HfCl4 (P2/c) (+6.75% shear strain between [010] and [001]) was studied in DFT-LDA, where its calculated bandgap energy equals 3.55 eV.
Within DFT (PBE), CaTiO₂S (P4/mmm, tetragonal) is found to have a shear modulus (VRH average) of 72.18 GPa, an aggregate Young's modulus Y (VRH) of 180.1 GPa, a C11 of 307.7 GPa, a C12 of 109.9 GPa and a C13 of 37.95 GPa.
Within LDA (VWN), Nb₂Si₃C₅ (R3m, rhombohedral) is found to have a calculated bandgap energy of 0.00 eV.
antifluorite Rb2S (Fm-3m) was studied in AM05, where its atomic volume equals 39.6 Å^3/atom. In the lab, it shows a volume of 37.31 Å³/atom (diffraction).
Within PBE+rVV10L, HfVMnOs (F-43m) (remark: doubtful) is found to have a near-Fermi-level density of states (DOS, window half-width ≈ 0.2 eV) of 0.267 states/eV per atom.
Ge2CO2 (I-4m2) was studied in DFT-LDA, where its incompressibility equals 79 GPa.
SiGe₅N₈ (Pm, monoclinic) (-2.4% equibiaxial strain in (001)) was studied in CHGNet 0.3.0 (machine-learned potential), where its E_strained − E_unstrained equals 9.644 meV per atom and its mean in-plane stress σ∥ (positive = tensile) equals -5.254 GPa.
Within DFT (PBEsol), ZnHfP₂ (R3m, rhombohedral) is found to have a hole effective mass (harmonic mean over directions) of 0.571 m0.
Within MACE-MPA-0 (machine-learned potential), Nb₃RuN₄ (P3m1, trigonal) (+1.5% equibiaxial strain in (0001)) (remark: doubtful: it relaxed to a cell whose proportions differ from the given one's by over 8%) is found to have an E_strained − E_unstrained of 3.292 meV per atom and a mean in-plane stress σ∥ (positive = tensile) of 2.834 GPa.
Within DFT (PBE), GeSi₃O₈ (P4̄, tetragonal) is found to have a formation enthalpy of -2.47 eV/atom.
Within rev-vdW-DF2, InCl₃ (indium(III) chloride) (P2₁/c, monoclinic) is found to have a density of 3.204 g/cm³, an average distance from each atom to its closest neighbor of 2.375 Å, a lattice parameter a of 8.457 Å, a b of 5.306 Å, a unit-cell edge length c of 10.75 Å and a ∠(a, c) of the conventional cell of 108.1 deg. As measured, InCl3 (C2/m) has a density of 3.46 g/cm³ (298 K).
Within DFT (PBE), Ge8S3Se2Te3 (C2/m) (at 4.5 GPa) is found to have a calculated bandgap energy of 0.00 eV.
LaLuAl₂O₆ (P2₁/c, monoclinic) (using the YLuAl₂O₆ cell parameters) was studied in DFT (PBEsol), where its calculated bandgap energy equals 3.44 eV.
CoAgCuAl (I4̄m2, tetragonal) (-2% equibiaxial strain in (001)) was studied in EAM (force field), where its E_strained − E_unstrained equals 4.448 meV per atom and its mean in-plane stress σ∥ (positive = tensile) equals -2.537 GPa.
Within DFT (PBE), Mg₂HgZnO₄ (P4mm, tetragonal) is found to have a density of 6.667 g/cm³, an average distance from each atom to its closest neighbor of 2.077 Å, a lattice parameter a of 3.011 Å, a unit-cell edge length c of 10.40 Å and a mean bond length between the Hg site and its 6 nearest neighbours of 2.460 Å.
Within PBE+D3(BJ), SbF₄I (P4/nmm, tetragonal) is found to have a formation enthalpy of -1.58 eV/atom.
Within DFT-LDA, NbMoReWS8 (Pmm2) (-1% biaxial strain in the (010) plane) is found to have a near-Fermi-level density of states (DOS, window half-width ≈ 0.4 eV) of 0.369 states/eV per atom, an E_strained − E_unstrained of 2.586 meV per atom and a mean in-plane stress σ∥ (positive = tensile) of -2.533 GPa.
InGaSe₂ (P6₃mc, hexagonal) was studied in r²SCAN+rVV10, where its incompressibility equals 29 GPa.
ZrTi2S6 (P-3m1) was studied in r2SCAN meta-GGA, where its hole effective mass (harmonic mean over directions) equals 0.562 m0.
A sheet of WSe2 was studied in GFN1-xTB (tight binding), where its CBM effective mass equals 0.47 m0.
BaAlGe (P6̄m2, hexagonal) (ε_biax = +2.25% in the (0001) plane, all other strains zero) was studied in DFT (PBEsol), where its lowest optical phonon frequency at Γ (imaginary shown as negative) equals 52.39 1/cm.
TiTaSe₂Te₂ (P6̄m2, hexagonal) was studied in rVV10, where its formation enthalpy equals -0.60 eV/atom.
MoSeTe (P6₃mc, hexagonal) (at 2 GPa) was studied in rev-vdW-DF2, where its lattice parameter a equals 3.392 Å, its unit-cell edge length c equals 13.16 Å, its density equals 7.666 g/cm³, its average distance from each atom to its closest neighbor equals 2.601 Å, its minimum distance from Mo to its nearest neighbors equals 2.544 Å and its first-shell Mo bond distance (max.) equals 2.715 Å.
Within DFT (PBE), InNa₇O₄ (C2/m, monoclinic) is found to have a mean bond length between the Na site and its 2 nearest neighbours of 2.223 Å.
Within LAK, Pb₅SeTe₄ (R3̄m, rhombohedral) ([112̄0] axis strained by -4.5%, remaining dimensions unchanged) (remark: doubtful) is found to have a hole effective mass (harmonic mean over directions) of 0.097 m0.
A nanosheet of MoReSe₄ was studied in DFT (PBE), where its formation enthalpy equals -0.40 eV/atom.
ZrF₄ (zirconium fluoride) (Ccce, orthorhombic) was studied in PBE+D3(BJ), where its density equals 4.450 g/cm³, its average distance from each atom to its closest neighbor equals 2.126 Å, its lattice parameter a equals 5.012 Å, its b equals 9.969 Å, its unit-cell edge length c equals 4.995 Å and its d_avg (F site to first-shell neighbours) equals 2.131 Å. When ZrF4 (C2/c) is measured, the density is 4.6 g/cm³ (289 K).
A nanosheet of MoS₂ (molybdenum(IV) sulfide) was studied in DFT (PBE) (remark: without LO-TO splitting), where its maximum zone-center phonon frequency (no LO-TO splitting) equals 458 1/cm.
Sr₃ReH₇ (P6₃/mmc, hexagonal) (ε_[0001] = +3%, uniaxial) was studied in MACE-MPA-0 (machine-learned potential), where its E_strained − E_unstrained equals 2.950 meV per atom and its uniaxial stress σ (positive in tension) equals 1.952 GPa.
Nb₂O₅ (niobia) (P2/m, monoclinic) was studied in HSE06@PBE, where its calculated smallest direct gap equals 4.276 eV. In experiments on Nb2O5 (orthorhombic, Pbam), the band gap is 3.5 eV.
Within rev-vdW-DF2, TiReSe₄ (P6̄m2, hexagonal) (at 2 GPa) is found to have a near-Fermi-level density of states (DOS, window half-width ≈ 0.2 eV) of 0.760 states/eV per atom.
Ba₂ScTaO₆ (Pmm2, orthorhombic) ([100] axis strained by +3%, remaining dimensions unchanged) was studied in r2SCAN meta-GGA, where its E_strained − E_unstrained equals 10.98 meV per atom and its uniaxial stress σ (positive in tension) equals 8.322 GPa.